DFT results

1. Pb3S6W in Fm-3m, at the lattice parameters of Ba3WS6: HSE calculated minimum direct band gap 0.327 eV
2. δ-NW, under biaxial strain of +1.6% in the (0001) plane: GGA-PBE atomic volume 10.6 Å^3/atom; vs experiment: unstrained NW (P-6m2): volume = 10.23 Å³/atom (diffraction)
3. CoFeMnNi5 in Pmm2, under biaxial strain of -0.5% in the (001) plane: GGA-PBEsol atomic volume 10.7 Å^3/atom
4. NiPdRh4S8 in F-43m, at 1.5 GPa: GGA-PBEsol average DOS within approximately ±0.4 eV of the Fermi level 0.606 states/eV per atom